Simulation summary

rVV10 gives trigonal Ge3S5Te [P31m] a formation energy of -0.20 eV per atom.
HSE06 predicts that WRu3C4 [R3m] has a formation energy of 0.50 eV per atom.
r2SCAN+D3(BJ)+SOC gives cubic ZrIrP [F-43m] a volume of 17.9 Å³ per atom.
PBEsol predicts that trigonal CaAs2O6 [P-31m] has an elastic constant C33 of 145.7 GPa, an elastic constant C44 of 49.94 GPa, a Poisson's ratio (Hill average) of 0.274, a longitudinal speed of sound in a polycrystal of 6.867 km/s, a transverse speed of sound in a polycrystal of 3.831 km/s and an elastic Debye temperature of 559.7 K.
PBEsol gives orthorhombic Al2Ga4PAs5 [Pmm2] (remark: doubtful) a static dielectric constant of 13.7.
r²SCAN predicts that CrB-type CaSi [Cmcm] (-3% uniaxial strain along [100]) has a density of states within about 0.2 eV of the Fermi level of 0.385 states/eV per atom, a mean Fermi velocity of 4.176 10⁵ m/s, a Drude plasma energy (mean over directions) of 3.015 eV, a resistivity times mean free path, ρλ (mean over directions) of 27.54 10⁻¹⁶ Ω m², an energy relative to the unstrained cell of 6.233 meV/atom and a uniaxial stress, positive in tension of -2.811 GPa.
LDA gives white P [P-1] (under 1.5 GPa pressure) a calculated band gap of 1.60 eV. In experiments on P (fibrous red phosphorus, P-1) at ambient pressure, the band gap is 1.9 eV.
PET-MAD-S 1.6 (machine-learned potential) gives tetragonal Ti2Ru3RhAl2 [I-4m2] a shear modulus (Hill average) of 107.4 GPa, a Young's modulus (Hill average) of 270.6 GPa, an elastic constant C11 of 328.5 GPa, an elastic constant C12 of 143.5 GPa, an elastic constant C13 of 93.68 GPa and an elastic constant C33 of 373.2 GPa.
PBEsol predicts that CuAu5As2 [I4/mmm] has a calculated band gap of 0.47 eV.
r²SCAN gives triclinic SrCu2SiS3Se [P1] (biaxially strained by +0.8% in the (001) plane) an energy relative to the unstrained cell of 1.078 meV/atom and a mean in-plane stress, positive in tension of 1.011 GPa.
BEEF-vdW predicts that orthorhombic ReRh2 [Cmcm] (biaxially strained by +1% in the (010) plane) has a density of states within about 0.2 eV of the Fermi level of 0.712 states/eV per atom, an energy relative to the unstrained cell of 4.945 meV/atom and a mean in-plane stress, positive in tension of 5.650 GPa.
r²SCAN predicts that Tl4As3Bi [P-43m] has a formation energy of 0.11 eV per atom.
HSE06 predicts that monoclinic Lu3Bi2SbO6 [C2/m] has an energy of mixing from LuBiO2 and LuSbO2 in the R-3m structure of 0.166 meV/atom.
HSE06 gives tetragonal LaRhP [I4_1md] (uniaxial strain ∥ [110]: -2.4%) (remark: without LO-TO splitting) a highest zone-center phonon frequency of 328 cm⁻¹.
r2SCAN+D3(BJ) gives monoclinic BiSbTe3 [Cm] a mean distance from Bi to its 6 nearest neighbours of 3.149 Å and a mean distance from Sb to its 6 nearest neighbours of 3.108 Å.
HSE06 predicts that TiNi [Pmma] (on the lattice of TiPd) has a lowest optical phonon at the zone centre (negative if imaginary) of -101.8 cm⁻¹.
MVS predicts that tetragonal K2Li2SeTe [P4mm] has a mean electron effective mass of 0.35 electron masses.
WC gives tetragonal AuFe2Zn [P4/mmm] a net magnetic moment of 1.27 μB per atom.
r2SCAN+SOC gives orthorhombic Sr2Ag [Pnnm] a volume of 43.6 Å³ per atom.
r²SCAN predicts that Y4FeRuNi2 [I4/mmm] (-0.75% biaxial strain in the (110) plane) has a lowest optical phonon at the zone centre (negative if imaginary) of 87.23 cm⁻¹.
PET-OMAD-S (machine-learned potential) gives cubic HgPb3S4 [P-43m] a formation energy of -0.27 eV per atom.
HSE06 gives hexagonal MoS3 [P6_3] a calculated band gap of 0.88 eV.
HSE06 predicts that Ti3TaAl4 [C2/m] has a volume of 16.1 Å³ per atom.
PET-OMAD-S (machine-learned potential) gives trigonal Be5CdTe6 [P31m] a lowest optical phonon at the zone centre (negative if imaginary) of 51.40 cm⁻¹.
r²SCAN gives TaWRu3Co3 [P4mm] a volume of 13.0 Å³ per atom.
PBEsol predicts that monoclinic Ti5Te [C2/m] has an elastic Debye temperature of 386.3 K.
r²SCAN predicts that tetragonal RhCu2Ga [P4/mmm] has a volume of 12.6 Å³ per atom.
HSE06 predicts that mohite (Cu2SnS3) (under 6 GPa pressure) has a volume of 18.9 Å³ per atom. In experiments on Cu2SnS3 (Cc) at ambient pressure, the volume is 20.06 Å³/atom (293 K, diffraction).
evGW0@r2SCAN predicts that BaAg2GeSSe3 [P1] (-2% uniaxial strain along [100]) has a calculated smallest direct gap of 1.651 eV.
r²SCAN predicts that orthorhombic NbCu2 [Immm] has a lowest optical phonon at the zone centre (negative if imaginary) of 123.2 cm⁻¹.
PBEsol gives chalcopyrite AgAlS2 [I-42d] a volume of 20.7 Å³ per atom. In the lab, AgAlS2 (I-42d) shows a volume of 20.80 Å³/atom (diffraction).
MACE-MPA-0 (machine-learned potential) gives orthorhombic BiSbIn2O6 [Pmn2_1] a transverse speed of sound in a polycrystal of 2.510 km/s and an elastic Debye temperature of 346.5 K.